Simulation summary

With hybrid DFT (HSE06), we obtain for Gd₆GeTe₃Se₂ [No. 12] (remark: not the ground state) a magnetic moment of 3.6 μB/atom.
Calculations on Sc₃Zn₄Si₂ [No. 189] with PET-OMAD-S (machine-learned potential) yield a B0 of 97 GPa.
With DFT-LDA, we obtain for In₄Ga₂Se₅S [No. 156] (at 4 GPa) a hole eff. mass (directional harmonic avg.) of 0.110 mₑ.
With DFT (PBEsol), we obtain for CaCuFeGe₂ [No. 119] (remark: not the ground state) a formation enthalpy of -0.4 eV per atom.
With MACE-MPA-0 (machine-learned potential), we obtain for Li3TaS3Te [R3m] a B0 of 14 GPa.
With DFT (PBEsol), we obtain for CdPbSSe [No. 160] a mean atomic volume of 24 Å3/atom.
With DFT (r2SCAN), we obtain for Sr₂FeIr₄Ge₃ [No. 115] a magnetic moment of 0.4 μB/atom.
With DFT (PBEsol), we obtain for TlCuTiTe₃ [No. 11] a mean atomic volume of 26 Å3/atom.
As measured, Sb (rhombohedral, R-3m) has a refractive index of 3.04 (at 589 nm). With DFT (r2SCAN), we obtain for Sb [P4/mmm] (remark: doubtful) a n(589 nm) of 0.597.
Calculations on Mg2FeO4 [Cmmm] (spins up-up-down) with DFT-LDA (remark: doubtful: the smearing may have much effect on the result) yield an energy difference E − E(ferromagnetic start) of 3.802 meV per Fe atom.
With WC, we obtain for PbNi₂F₆ [No. 162] a magnetic moment of 0.4 μB/atom.
Calculations on Ti4RuAu [P4/mmm] with WC yield a theoretical bandgap of 0.0 eV.
Calculations on Sc₄GeSe₃ [No. 13] (-2% biaxial strain in the (001) plane) with DFT (PBEsol) yield a mean atomic volume of 19 Å3/atom.
Calculations on Au₄NiGa [No. 65] with r2SCAN+rVV10 yield a mean atomic volume of 16 Å3/atom.
With PET-MAD-S 1.6 (machine-learned potential), we obtain for Pb₆Si₃C [No. 160] a formation enthalpy of 0.7 eV per atom.
With hybrid DFT (HSE06), we obtain for diindium selenide (In₂Se) [No. 12] a DOS within ~0.2 eV of EF of 0.122 states/eV per atom.
Calculations on Hg₃PdGa₂Al₃ [No. 189] (on the lattice of Mg3PdGa2Al3) with optB88-vdW yield a theoretical bandgap of 0.0 eV.
With vdW-DF2, we obtain for magnesium antimonate (MgSb₂O₆) [No. 162] a B0 of 109 GPa.
Calculations on vanadium(II) selenide (VSe) [No. 194] (+2.4% biaxial strain in the (10-10) plane, other dimensions held) with DFT (r2SCAN) (remark: not the ground state) yield a magnetic moment of 1.5 μB/atom.
As measured, unstrained BaF2 (Fm-3m) has a volume of 19.86 Å³/atom (diffraction). Calculations on barium difluoride (BaF₂) [No. 129] (-1.5% uniaxial strain along [110]) with DFT (r2SCAN) yield a mean atomic volume of 18 Å3/atom.
Calculations on hexagonal MnNiSi (at 1.5 GPa) with PBEsol+DMFT yield a highest long-lived on-site d-electron moment in the paramagnetic (PM) phase of 2.235 Bohr magnetons and a maximum equal-time d-shell moment of 2.772 Bohr magnetons.
Calculations on vanadium trifluoride (VF₃) [No. 221] (spins up-down-up-down) with hybrid DFT (HSE06) yield a magnetic moment of 0.0 μB/atom.
Calculations on Sr₂LiO₂I [No. 166] with hybrid DFT (HSE06) yield a theoretical min. direct gap of 3.375 eV.
Calculations on Y₆Ru₄ZnCd [No. 123] (at 3 GPa) with DFT (r2SCAN) yield a DOS within ~0.4 eV of EF of 0.586 states/eV per atom.
Calculations on BeHg4Te5 [I-4] (+1.6% biaxial strain in the (001) plane) with DFT (r2SCAN) yield an ε⊥ (normal to the (001) plane) of -2.001 %.
With DFT (r2SCAN), we obtain for InMnVF₆ [No. 149] (-2.4% uniaxial strain along [11-20]) (remark: doubtful: the cells may be in different spin or electronic states, so their differences needn't come from the stated change) a strain-induced change in total energy of -24.11 meV per atom.
Calculations on Nb₆MoMn [No. 69] with TASK yield a theoretical bandgap of 0.0 eV.
Calculations on Y6As2Sb3Bi [C2/m] with DFT (r2SCAN) yield a DOS within ~0.4 eV of EF of 0.114 states/eV per atom.
Calculations on Gd₃SnC [No. 221] (on the lattice of Gd3SnO) with DFT (PBEsol) yield a DOS within ~0.2 eV of EF of 0.461 states/eV per atom, an electron spin polarization in an energy window around EF of -9.00 % and a largest atomic spin magnetic moment of 6.844 Bohr magnetons.
Calculations on Sn₂HfO₄ [No. 135] with B3LYP (remark: without LO-TO splitting) yield a highest phonon wavenumber at q = 0 (without LO–TO splitting) of 652 cm^-1.
With MS-PBEl, we obtain for RhPd₃ [No. 12] (remark: doubtful: it includes the strain energy of another functional's geometry) a ΔE relative to Pmmn of -61.76 meV per atom.
Calculations on ZrTa₂WC₄ [No. 12] with SOGGA11 yield a mean atomic volume of 11 Å3/atom.